Simulation summary

crystal; space group; system; theory; result; measured
ZnCu; Pmma; on the lattice of AlCu; DFT-PBEsol; "average nearest-neighbor distance ⟨dNN⟩ 2.579 angstrom; average nearest-neighbor distance at the 12-coordinate Zn site 2.643 angstrom"; -
full-Heusler PbPd₂Y; -; -; DFT-PBEsol; atomic volume 19.5 Å³ per atom; volume = 19.46 Å³/atom (diffraction)
AlBN2; R3m; -; PBEsol on HSE06 bands+SOC; "μn (directional avg., T = 300 K) 267.3 cm²/Vs; basal-plane component of the electron mobility tensor at 300 K 217.7 cm²/Vs; mobility of electrons parallel to the c axis at T = 300 K 366.4 cm²/Vs; average in-plane electron mobility at 300 K (strain plane) 292.1 cm²/Vs; electron drift mobility at 300 K, perpendicular to the strain plane 217.7 cm²/Vs; μh (300 K, directional average) 38.91 cm²/Vs"; -
Al₂PN; R3m; -; PET-OMAD-S (machine-learned potential); "Hill shear modulus 57.81 GPa; aggregate Young's modulus Y (VRH) 148.5 GPa; C11 186.0 GPa; C12 69.34 GPa; C13 65.76 GPa; C33 270.8 GPa"; -
Nb6InSn; Pm-3; -; AM05; DOS near EF (about ±0.4 eV) 1.279 states/eV per atom; -
La₂Te₂S; P3̄m1; -; HSE06@PBE; computed energy band gap 1.91 eV; -
Zn₂MgSe₃; I4̄m2; -; PET-OMAD-S (machine-learned potential); "C44 28.29 GPa; Hill-averaged Poisson ratio 0.329; longitudinal wave velocity of the polycrystalline aggregate 4.295 km s⁻¹; transverse elastic wave velocity in the polycrystal 2.170 km s⁻¹; Debye temperature derived from elastic moduli 252.5 K"; -
NbSiAs; P4/nmm; -; DFT-PBEsol; atomic volume 15.9 Å³ per atom; volume = 16.04 Å³/atom (diffraction)